{"formula": "Pa2SrB2O8", "sg": "R-3m", "xc": "HSE06 hybrid DFT", "calculated E_gap [eV]": 1.46}
{"formula": "ULi4O3NF", "sg": "Cm", "xc": "r2SCAN meta-GGA", "mass per unit volume [g/cm3]": 5.54, "cohesive energy E_c [eV atom⁻¹]": 5.06}
{"formula": "CuPbTlGeO4", "sg": "P21/c", "xc": "r2SCAN+U", "formation enthalpy [eV atom⁻¹]": -1.30}
{"formula": "V2Mg4O9", "sg": "P-3c1", "xc": "r2SCAN, Reuss's bound at 300 K", "B_R (300 K, r2SCAN) [GPa]": 159.3}
{"formula": "(001) CuTlO surface", "sg": "Pnma", "xc": "r2SCAN meta-GGA", "surface formation energy [J m-2]": 0.23}
{"formula": "(110) chalcopyrite CuBSe2 surface", "xc": "r2SCAN+rVV10", "surface formation energy [J m-2]": 0.46}
{"formula": "Ga2SbP", "sg": "I-42d", "xc": "r2SCAN+rVV10", "shear modulus G [GPa]": 45, "tensile modulus [GPa]": 112}
{"formula": "VSbO4", "sg": "C2/c", "xc": "r2SCAN meta-GGA", "net spin moment [μ_B/atom]": 0.00}
{"formula": "Mg3Cs4Br4Cl6", "sg": "I4/mmm", "xc": "r2SCAN meta-GGA", "shear modulus G [GPa]": 12, "tensile modulus [GPa]": 30}
{"formula": "Ta5Sb4", "sg": "I4/m", "xc": "r2SCAN meta-GGA", "mean atomic volume [A^3/atom]": 21.1, "experiment": "volume = 20.62 Å³/atom (293 K, diffraction)"}
{"formula": "LiBe2GaSe4", "sg": "Pc", "xc": "r2SCAN+rVV10", "mass per unit volume [g/cm3]": 4.34, "energy relative to competing phases [meV atom⁻¹]": 27, "cohesive energy E_c [eV atom⁻¹]": 3.87}
{"formula": "Cu3Y2O6", "sg": "C2/m", "xc": "r2SCAN+U", "maximum local moment m_max [Bohr magnetons]": 0.68, "μ_0M [T]": 0.00, "magnetic energy difference ΔE = E_other − E_FM (lowest-energy other order) [meV per magnetic atom]": -8}
{"formula": "Zn3MgO4", "sg": "P63mc", "case": "temperature: 300", "xc": "Boltzmann equation in r2SCAN", "mean κ_lat at room temperature obtained by solving the phonon Boltzmann equation with r2SCAN force constants [W m-1 K-1]": 29.42, "r2SCAN phonon thermal conductivity κ_ph in the direction of poorest heat conduction at room temperature [W m-1 K-1]": 28.0, "max/min LTC anisotropy at room temperature (DFT-r2SCAN + BTE)": 1.15, "average relative linewidth ⟨Γ/ω⟩ at room temperature from the r2SCAN phonon Boltzmann equation [%]": 1.02, "coherence fraction κ_C/(κ_P + κ_C) at room temperature from r2SCAN BTE calculations [%]": 2.02}
{"formula": "Li2Ti3O6", "sg": "I41/amd", "case": "partner: Al(001), face: (0 0 1)", "xc": "r2SCAN meta-GGA", "work of adhesion at the interface with Al(001) calculated with the r2SCAN functional [J m-2]": 0.66, "W_ad/W_coh with Al(001) (r2SCAN)": 0.31, "interface energy γ_int with the (001) face of aluminum from r²SCAN [J m-2]": 1.31}
{"formula": "SnSc2S4", "sg": "Fd-3m", "xc": "HSE06 hybrid DFT", "calculated smallest direct gap [eV]": 1.66, "mass per unit volume [g/cm3]": 3.30, "energy relative to competing phases [meV atom⁻¹]": 87}
{"formula": "Zn3Ge2", "sg": "R-3c", "xc": "a learned potential, harmonic, on a structure that the potential relaxed and DFT didn't", "lowest Γ-point optical phonon frequency from a machine-learned potential (negative if imaginary) [cm-1]": 50, "MLIP highest zone-center phonon frequency without the non-analytical correction [cm-1]": 212, "MLIP-predicted frequency of the softest cell-doubling mode (negative for an unstable mode) [cm-1]": -15, "most negative phonon frequency (MLIP, 0 if no imaginary modes) [cm-1]": -15, "highest phonon frequency from a machine-learned interatomic potential [cm-1]": 212}
{"formula": "double perovskite Ca2FeWO6", "sg": "P21/c", "xc": "r2SCAN+U", "maximum local moment m_max [Bohr magnetons]": 3.44, "μ_0M [T]": 0.00, "magnetic energy difference ΔE = E_other − E_FM (lowest-energy other order) [meV per magnetic atom]": -7}
{"formula": "GaVO4", "sg": "I-4", "xc": "r2SCAN meta-GGA", "net spin moment [μ_B/atom]": 0.00}
{"formula": "TaZr3LiN6", "sg": "C2", "xc": "r2SCAN meta-GGA", "lowest optical phonon frequency ω_opt(Γ) [cm-1]": 79, "maximum zone-center phonon frequency without the nonanalytic correction [cm-1]": 767}
{"formula": "SnPd3O8", "sg": "C2/m", "xc": "r2SCAN meta-GGA", "calculated E_gap [eV]": 1.53}
{"formula": "TiMnO4", "sg": "Cmmm", "xc": "r2SCAN, with HSE06's ε∞", "ε(0)": 66.8}
{"formula": "Cs2Mg2S3O12", "sg": "P213", "xc": "HSE06 hybrid DFT", "formation enthalpy [eV atom⁻¹]": -2.01}
{"formula": "ZnSi2Se", "sg": "R3m", "case": "temperature: 300, grain: 20", "xc": "Boltzmann equation in PET-MAD, on a structure that the potential relaxed and DFT didn't", "κ_C/(κ_P + κ_C) at room temperature (phonon BTE, ML potential) [%]": 1.77, "fractional four-phonon scattering rate Γ_4/Γ_tot of heat-carrying phonons at room temperature from the Boltzmann transport equation (BTE) using an ML interatomic potential [%]": 11.8, "phonon mean free path at 50% cumulative lattice thermal conductivity at room temperature (BTE, machine-learning potential) [nm]": 83.0, "a-axis lattice thermal conductivity at room temperature (BTE, machine-learned potential) [W m-1 K-1]": 21.13, "lattice thermal conductivity κ_b at room temperature from BTE calculations with an ML potential [W m-1 K-1]": 21.13, "MLIP-based BTE lattice thermal conductivity along c at room temperature [W m-1 K-1]": 9.95}
{"formula": "YSr2N2", "sg": "P-3m1", "case": "spin-orbit: if heavy", "xc": "r2SCAN meta-GGA", "electron-phonon resistivity at room temperature along the direction of highest conductivity [micro-ohm cm]": 4.14, "electrical resistivity anisotropy ratio (max/min)": 146.37, "phonon-limited resistivity at 77 K from the Ziman formula (r2SCAN, including any spin-orbit correction) [micro-ohm cm]": 0.70, "(1/ρ)(dρ/dT) of the phonon-limited resistivity at room temperature in r2SCAN with any SOC correction [% per K]": 0.405, "r2SCAN Drude scattering time τ of electrons at room temperature, including any SOC correction [fs]": 152.0, "ω_p (r2SCAN + SOC correction, if any) [eV]": 2.28}